Calculated properties

CrNbVO6 in Pc by HSE06 hybrid DFT => magnetization M 0.4 Bohr magnetons per atom
CsLiHgCl4 in Ama2 by r2SCAN+rVV10 => formation energy from the elements -1.6 eV per atom
NaSbO2 in P21/c by DFT (PBE) => crystal density 3.52 g/cm^3, energy relative to competing phases -14 meV per atom, crystal binding energy relative to isolated atoms 3.99 eV per atom
barium difluoride in P4_2/mnm, tetragonal by HSE06 hybrid DFT => volume 24 Å³ per atom; vs measured: BaF2 (Fm-3m): volume = 19.86 Å³/atom (diffraction)
Ag1 Ca1 Sr1 Zn1 in F-43m, cubic by r2SCAN meta-GGA => crystal density 4.60 g/cm^3, crystal binding energy relative to isolated atoms 2.25 eV per atom, DOS at E_F 0.80 per eV per atom
C1 Ca1 La3 in Pm-3m, cubic by r2SCAN meta-GGA => volume 32 Å³ per atom
As3 Ga5 Te3 in P1, triclinic by DFT (PBE) => formation energy from the elements -0.3 eV per atom
Cs1 F3 V1 in R-3m, rhombohedral by r2SCAN meta-GGA => formation energy from the elements -3.1 eV per atom
CoCrTe in F-43m by r2SCAN meta-GGA => maximum local moment m_max 3.47 μB, magnetisation μ_0M 0.67 T, absolute spin polarisation at the Fermi level 100 %, min(E_non-FM) − E_FM 71 meV per magnetic atom
K2 Se3 Si1 in C2/m, monoclinic by r2SCAN+rVV10 => formation energy from the elements -1.1 eV per atom
F5 K1 Sn1 in P4/mmm, tetragonal by r2SCAN+rVV10 => crystal density 3.38 g/cm^3, energy relative to competing phases 20 meV per atom, crystal binding energy relative to isolated atoms 4.15 eV per atom
B2 silver monochloride by r2SCAN meta-GGA => volume 20 Å³ per atom; vs measured: AgCl (Fm-3m): volume = 21.33 Å³/atom (diffraction)